Simulation summary

Hf₃InN (space group Pm3̄m), in the unit cell of Ti₃InN by r2SCAN → theoretical band gap 0.00 eV
Bi-IV by PBEsol → theoretical band gap 0.00 eV [experiment: Bi (phase not stated): band gap = 0.8 eV (monolayer, planar honeycomb bonded to SiC(0001), topologically nontrivial gap)]
CN₄Ti₂ (space group P3̄m1), in the unit cell of Hf₂CN₄ by HSE06 → theoretical band gap 1.51 eV
GaSb, shear strain of +6.75% between the [110] and [001] directions by vdW-DF-C09 → theoretical band gap 0.00 eV [experiment: unstrained GaSb (F-43m): band gap = 0.8 eV (80 K, optical absorption edge)]
BaCuSn (space group P4/nmm) by HSE06 → theoretical band gap 0.00 eV
I₆Na₂Pt (space group R3̄) by rVV10 → theoretical band gap 0.84 eV
Ag₄S₂Se₃Sn₂Te (space group P1) by HSE06 → theoretical band gap 0.78 eV
NbSi (space group Pnma) by r2SCAN → theoretical band gap 0.00 eV
tetragonal PbTiO3 (space group P4mm), +1.5% shear strain between [110] and [001] by N12-SX → theoretical band gap 3.25 eV
BiInS₂ (space group R3m) by LDA → theoretical band gap 0.34 eV
AlB₃P₄ (space group Cm), (010) biaxial strain, ε = +1.6% by M06-SX → theoretical band gap 1.02 eV
Cd₂MgO₃ (space group P3̄m1), (0001) biaxial strain, ε = -1.5% by M08-HX → theoretical band gap 5.37 eV
Ca₂Pt₃Sn (space group R3̄m) by r2SCAN → theoretical band gap 0.00 eV
AsCu₂Te (space group P6̄m2), in the unit cell of Pd₂AsTe by AM05 → theoretical band gap 0.00 eV
PtSSe₅Ti₂ (space group P3m1), under an applied pressure of 4 GPa by HSE06 → theoretical band gap 0.00 eV
KO₄Rb₂Tc (space group I4̄), under an applied pressure of 2.5 GPa by r2SCAN0 → theoretical band gap 3.26 eV